Computed values

Cd3V4Nd3 (I-4) by DFT-PBE → mean atomic volume 23.2 A^3/atom
ordered SnS0.4Se0.4Te0.2 (Imm2) by DFT (LDA) → mean atomic volume 25.7 A^3/atom
HfTi4CN4 (R3m), -1% [11-20] uniaxial strain by DFT-PBE → mean atomic volume 10.1 A^3/atom
SnZrCa2O6 (R3m) by MACE-MPA-0+D3(BJ) (machine-learned potential) → mean atomic volume 14.0 A^3/atom
CuScS2 (P3m1), -2.4% [0001] uniaxial strain by DFT-PBEsol → mean atomic volume 17.4 A^3/atom [lab value: unstrained CuScS2 (P3m1): volume = 18.40 Å³/atom (diffraction)]
CdSiAsCl (P3m1) by rev-vdW-DF2 → mean atomic volume 25.7 A^3/atom
CdSnO2 (P4/nmm) by PBE+D3 → mean atomic volume 16.9 A^3/atom
Sn3N4 (I-43d) by PET-OMat-S (machine-learned potential) → mean atomic volume 15.3 A^3/atom
ordered Hf0.4Ti0.6N (R-3m), +1.6% [0001] uniaxial strain by DFT-PBEsol → mean atomic volume 10.2 A^3/atom
NbVO4 (P-42_1m), spins antiparallel between neighbouring (100) planes by DFT-PBE → mean atomic volume 11.1 A^3/atom
BiLiO3 (R-3c) by MACE-MPA-0 (machine-learned potential) → mean atomic volume 12.5 A^3/atom
WZn4O7 (F-43m), ε_biax = -1% in the (111) plane by SevenNet-l3i5 (machine-learned potential) → mean atomic volume 13.5 A^3/atom